DFT results

With r²SCAN, we obtain for Ti$_{6}$GaAs$_{2}$ (No. 189) an interband ε2 (0.5 eV) of 45, an interband ε2 (0.75 eV) of 40, an interband ε2 (1 eV) of 37, an interband ε2 (1.25 eV) of 39, an interband ε2 (1.5 eV) of 35 and an interband ε2 (2 eV) of 16.
With r²SCAN, we obtain for Y6PdAu5 (Cmmm) a resistivity times mean free path along worst axis of 14.6 ×10⁻¹⁶ Ω m².
With HSE, we obtain for Cs$_{2}$Sn$_{2}$O$_{3}$ (No. 199) a calculated band gap of 2.14 eV.
With r²SCAN, we obtain for Sr$_{4}$PdO$_{6}$ (No. 167) an electron effective mass of 3.30 electron masses.
With r²SCAN, we obtain for Pd3Pb2Te2 (Pmmn) a volume of 24.5 Å³ per atom. In the lab, it shows a volume of 23.04 Å³/atom (diffraction).
Calculations on TbPdSb2 (P4/nmm) with r²SCAN yield a colour CIELAB (L*) of 73, a colour CIELAB (a*) of 13, a colour CIELAB (b*) of -1 and a colour CIELAB (C*) of 13.
With HSE, we obtain for NH$_{4}$HF$_{2}$ (No. 53) a calculated least direct gap of 9.31 eV and a calculated band gap with spin-orbit coupling of 9.29 eV.
With HSE, we obtain for ZnCoP$_{2}$O$_{7}$ (No. 5) a calculated least direct gap of 4.99 eV.